Task: estimate the DFT-HSE06 result for a neutral S vacancy in tavorite LiFeSO4F in P-1 (32-atom cell) (remark: doubtful).
Answer: computed largest energy gap near the Fermi level 2.422 eV and computed E_gap (HOMO-LUMO) 2.422 eV

Q: What does DFT-PBEsol give for GeSi3 in P3m1?
A: The computed largest energy gap near the Fermi level is 0.235 eV and the computed E_gap (HOMO-LUMO) is 0.235 eV.

Q: What does GW (G0W0@r2SCAN) give for K4Ru2OCl10 in I4/mmm?
A: The computed largest energy gap near the Fermi level is 2.681 eV and the computed E_gap (HOMO-LUMO) is 2.681 eV.

Q: What does DFT-HSE06 give for gold on the niobium site in cubic pyrochlore Ca2Nb2O7 (1-in-8 replacement) (remark: doubtful)?
A: The computed largest energy gap near the Fermi level is 1.177 eV.
Measurements on undoped Ca2Nb2O7 (phase not stated) find a band gap of 4.3 eV (powder).

Q: What does DFT-HSE06 give for Si substituting for V in GdVO4 in I41/amd (1 in 6)?
A: The computed largest energy gap near the Fermi level is 3.432 eV, the computed E_gap (HOMO-LUMO) is 0.960 eV, the M_tot per cell is 41 μ_B and the highest spin moment of any atom is 6.942 μ_B.

Q: What does HISS give for fluorine on the oxygen site (site 3 of 6) in triclinic BaLaZnNbO6 in #1 (1-in-24 replacement) (remark: doubtful: the cells may differ in a second way, such as a distortion that only some of them made, so their differences needn't come from the stated change)?
A: The computed largest energy gap near the Fermi level is 3.174 eV and the computed E_gap (HOMO-LUMO) is 2.481 eV.

Q: What does RS-DDH give for rhombohedral KNa2YI6 in #146?
A: The computed largest energy gap near the Fermi level is 5.440 eV and the computed E_gap (HOMO-LUMO) is 5.440 eV.

Task: estimate the LDA+U result for a neutral selenium-on-zinc antisite (site 5 of 5) in monoclinic MgZn5S4Se2 in #8 (24-atom supercell) (remark: doubtful).
Answer: computed largest energy gap near the Fermi level 0.558 eV

Q: What does r2SCAN50 give for a neutral sulfur-on-tin antisite in trigonal TiSnS2Se2 in #164 (54-atom supercell) (remark: doubtful)?
A: The computed largest energy gap near the Fermi level is 3.292 eV and the computed E_gap (HOMO-LUMO) is 3.292 eV.

Task: estimate the DFT-r2SCAN result for a neutral aluminum-site vacancy (site 2 of 2) in rhombohedral GaAl6P7 in #146 (28-atom supercell).
Answer: computed largest energy gap near the Fermi level 1.206 eV and computed E_gap (HOMO-LUMO) 0.461 eV

Q: What does DFT-r2SCAN give for a neutral H interstitial in UCu2P2O10 in C2/m (30-atom cell)?
A: The computed largest energy gap near the Fermi level is 1.195 eV and the computed E_gap (HOMO-LUMO) is 0.000 eV.

Task: estimate the rVV10 result for a neutral strontium-on-bismuth antisite in rhombohedral Sr3Bi2Se6 in #166 (33-atom supercell).
Answer: computed largest energy gap near the Fermi level 0.673 eV and computed E_gap (HOMO-LUMO) 0.000 eV

Q: What does AM05 give for lutetium on the barium site in monoclinic Ba2BiTaO6 (1-in-6 replacement)?
A: The computed largest energy gap near the Fermi level is 1.584 eV and the computed E_gap (HOMO-LUMO) is 0.000 eV.
Experiment gives Ba2BiTaO6 (R-3) a band gap of 3.2 eV (film, 40 nm, optical absorption).

Q: What does DFT-HSE06 give for a neutral aluminum-site vacancy (site 2 of 2) in orthorhombic ordered In0.25Al0.75N in #38 (32-atom supercell)?
A: The computed largest energy gap near the Fermi level is 0.528 eV, the computed E_gap (HOMO-LUMO) is 0.518 eV, the M_tot per cell is 3 μ_B and the highest spin moment of any atom is 0.557 μ_B.

Q: What does HSE12 give for a neutral native thallium interstitial in trigonal AgTlSnF6 in #149 (27-atom supercell) (remark: doubtful: a hybrid seldom loses a moment, so this one has probably kept a false state from its start)?
A: The computed largest energy gap near the Fermi level is 4.062 eV, the computed E_gap (HOMO-LUMO) is 0.000 eV, the M_tot per cell is 0.000 μ_B and the highest spin moment of any atom is 0.000 μ_B.

Q: What does r2SCAN+rVV10 give for cubic Be4CoAl in #216?
A: The computed largest energy gap near the Fermi level is 0.564 eV and the computed E_gap (HOMO-LUMO) is 0.564 eV.

Task: estimate the DFT-HSE06 result for CdZn4Te5 in I-4.
Answer: computed largest energy gap near the Fermi level 2.043 eV and computed E_gap (HOMO-LUMO) 2.043 eV

Q: What does DFT-HSE06 give for Sc2SSe2 in Immm?
A: The computed largest energy gap near the Fermi level is 1.253 eV and the computed E_gap (HOMO-LUMO) is 1.253 eV.

Q: What does r2SCAN+D3(BJ) give for V4O9N in P1 (close pair)?
A: The computed largest energy gap near the Fermi level is 1.655 eV and the computed E_gap (HOMO-LUMO) is 1.655 eV.

Q: What does DFT (LDA) give for tin on the iridium site in rhombohedral Ca4IrO6 in #167 (1-in-4 replacement)?
A: The computed largest energy gap near the Fermi level is 2.469 eV and the computed E_gap (HOMO-LUMO) is 0.000 eV.

Task: estimate the TASK result for tin on the germanium site in wurtz-stannite Ag2CdGeS4 (1-in-4 replacement).
Answer: computed largest energy gap near the Fermi level 1.753 eV and computed E_gap (HOMO-LUMO) 1.753 eV
When undoped Ag2CdGeS4 (orthorhombic) is measured, the band gap is 2.32 eV.

Task: estimate the r2SCAN+SOC result for MgCd3SeTe3 in P3m1.
Answer: computed largest energy gap near the Fermi level 0.785 eV and computed E_gap (HOMO-LUMO) 0.785 eV

Task: estimate the DFT-HSE06 result for tantalum on the niobium site (8-fold site) in monoclinic MgTiNb2O8 in #5 (1-in-4 replacement).
Answer: computed largest energy gap near the Fermi level 4.268 eV and computed E_gap (HOMO-LUMO) 4.268 eV

Q: What does DFT-r2SCAN give for a neutral Cs vacancy (12-fold site) in Cs2TeOF4 in Cmcm (32-atom cell)?
A: The computed largest energy gap near the Fermi level is 4.918 eV and the computed E_gap (HOMO-LUMO) is 0.659 eV.

Q: What does DFT-HSE06 give for tin on the boron site (site 5 of 5) in orthorhombic MgB7 in #74 (1-in-56 replacement)?
A: The computed largest energy gap near the Fermi level is 1.281 eV and the computed E_gap (HOMO-LUMO) is 0.000 eV.
Measurements on undoped MgB7 (Imma) find a band gap of 1.9 eV (single crystal, UV-vis spectroscopy).

Q: What does DFT-HSE06 give for mercury on the cadmium site (next to 4 Te) in trigonal PbCd2STe2 in #156 (1-in-8 replacement)?
A: The computed largest energy gap near the Fermi level is 1.435 eV and the computed E_gap (HOMO-LUMO) is 1.435 eV.

Task: estimate the optB86b-vdW result for As substituting for P (next to 2 Al and 2 B) in GaAl3B2P6 in C2 (1 in 18).
Answer: computed largest energy gap near the Fermi level 0.857 eV and computed E_gap (HOMO-LUMO) 0.857 eV

Q: What does BEEF-vdW give for orthorhombic KHS in #63?
A: The computed largest energy gap near the Fermi level is 3.276 eV and the computed E_gap (HOMO-LUMO) is 3.276 eV.

Q: What does DFT-r2SCAN give for trigonal K2Pb2Ge2O7 in #147?
A: The computed largest energy gap near the Fermi level is 3.502 eV and the computed E_gap (HOMO-LUMO) is 3.502 eV.

Task: estimate the DFT-HSE06 result for tungsten on the silicon site in chalcopyrite MgSiP2 (1-in-10 replacement).
Answer: computed largest energy gap near the Fermi level 1.000 eV and computed E_gap (HOMO-LUMO) 0.909 eV
In the lab, undoped MgSiP2 (chalcopyrite, I-42d) shows a band gap of 2.34 eV (UV-vis-NIR transmittance).

Q: What does DD-r2SCANH give for beta-Y2Si2O7?
A: The computed largest energy gap near the Fermi level is 8.345 eV and the computed E_gap (HOMO-LUMO) is 8.345 eV.

Task: estimate the CAM-B3LYP result for a neutral gold-on-antimony antisite in full-Heusler Ba2AuSb (32-atom supercell) (remark: doubtful).
Answer: computed largest energy gap near the Fermi level 1.563 eV, computed E_gap (HOMO-LUMO) 1.563 eV and M_tot per cell 2 μ_B